First-principles data

Compound & Space group & Theory & Result & observed \\
\hline
Ag3 In1 Sr2 & Cm & r2SCAN & per-atom electron population of the occupied Ag(4d) states 9.9; occupied Ag 4d band center relative to the Fermi level -4.86 eV; per-atom electron population of the occupied In(5s) states 1.6; occupied In 5s band center relative to the Fermi level -5.47 eV; per-atom electron population of the occupied In(5p) states 3.0; occupied In 5p band center relative to the Fermi level -1.71 eV & - \\
Au1 Cu4 Tb1 & F$\bar{4}$3m & r2SCAN & absorptive part of the interband relative permittivity at 3 eV 12; absorptive part of the interband relative permittivity at 5 eV 7.6 & - \\
Ba1 Ge1 La1 & P4/nmm & r2SCAN & mean atomic volume 35 Å^3/atom & - \\
Ce1 Nb1 O4 & C2/c & r2SCAN+U shifted to the HSE06 gap & static refractive index n(0) 2.07; high-frequency dielectric constant 4.29; n at 589 nm 2.12; long-wavelength birefringence 0.077; birefringence value (Δn) at λ = 589 nm 0.082; Abbe's number 29 & electronic permittivity 4.38 (polycrystal, oscillator fit to infrared reflectivity) \\
RuAg2Zn5 & I4/mmm & r2SCAN & plasma energy ħω_p 4.71 eV; r.m.s. Fermi speed 6.09 ×10⁵ m/s; ρ$_{0λ}$ product 15.1 ×10⁻¹⁶ Ω m²; min. plasma freq. 4.07 eV; highest plasma frequency ω$_p$ in any direction 5.00 eV; electrical resistivity times electron mean free path (ρ·λ) for transport along the best axis 13.7 ×10⁻¹⁶ Ω m² & - \\
C$_{19}$H$_{12}$CoN$_4$O$_4$ & Cc & HSE06 & computed minimum direct energy gap 2.74 eV & - \\
Ga1 Ir2 Nb2 Sb1 & I$\bar{4}$2d & r2SCAN & shear modulus 78.6 GPa; E 207 GPa; lateral contraction ratio ν 0.32; volumetric mass density 11.1 g/cm3; bulk modulus 191 GPa; universal elastic anisotropy (A$_U$) 0.11 & - \\
Ag1 O8 P2 Rb3 & P$\bar{1}$ & r2SCAN shifted to the HSE06 gap & computed absorption threshold measured from the band-gap energy 0.11 eV; threshold energy for direct absorption of 10 per micrometer 2.30 eV; coefficient of direct absorption for 589 nm light 0.00 per μm; limiting efficiency of a 0.5-micrometre-thick solar cell based on the direct absorption spectrum 15.3 % & - \\